Ti2NbVS8 (space group #47) was studied in PBE, where its volume equals 19.5 A^3/atom.
Hg2AsF (space group #156) was studied in PBEsol, where its volume equals 22.8 A^3/atom.
CdHgSeTe (space group P3m1) was studied in MACE-MPA-0 (machine-learned potential), where its volume equals 33.6 A^3/atom.
Within PET-OMAD-S (machine-learned potential), NbP (space group #186) is found to have a volume of 18.8 A^3/atom.
hexagonal ReB2 (space group P63/mmc) (-1% uniaxial strain along [1-100]) was studied in PET-OMat-S (machine-learned potential), where its volume equals 9.1 A^3/atom. Measurements on unstrained ReB2 (P63/mmc) find a volume of 9.08 Å³/atom (diffraction).
Cd2ZnTe3 (space group #119) was studied in Stillinger-Weber (force field), where its volume equals 32.0 A^3/atom.
In2GaN3 (space group #156) was studied in PET-OMAD-S (machine-learned potential), where its volume equals 14.1 A^3/atom.
Within PBE, TaCrAlC (space group P63mc) is found to have a volume of 12.9 A^3/atom.
Within PBE, wurtzite AlAs (space group #186) (under uniaxial strain of -0.75% in the [1-100] direction) is found to have a volume of 23.5 A^3/atom. In experiments on unstrained AlAs (F-43m), the volume is 22.67 Å³/atom (diffraction).
Within PET-MAD-S 1.6 (machine-learned potential), HfSiC2 (space group P3m1) is found to have a volume of 13.1 A^3/atom.
Within MACE-MPA-0 (machine-learned potential), In2GaSbN4 (space group #156) is found to have a volume of 15.9 A^3/atom.
Within PBEsol, La2RuAlO6 (space group #123) is found to have a volume of 11.4 A^3/atom.
Within PBE+D3(BJ), Pd2Te2SeS (space group P3m1) (P3m1 order with 38% unlike pairs) is found to have a volume of 20.5 A^3/atom.
Within PBE, Ga5NSb4 (space group Imm2) is found to have a volume of 25.5 A^3/atom.
Within PBEsol, Cs2NaYCl6 (space group P4/mmm) (P4/mmm order with 67% unlike pairs) is found to have a volume of 30.5 A^3/atom. In the lab, Cs2NaYCl6 (Fm-3m) shows a volume of 30.97 Å³/atom (diffraction).
MgZn4O5 (space group #160) was studied in PBE, where its volume equals 12.3 A^3/atom.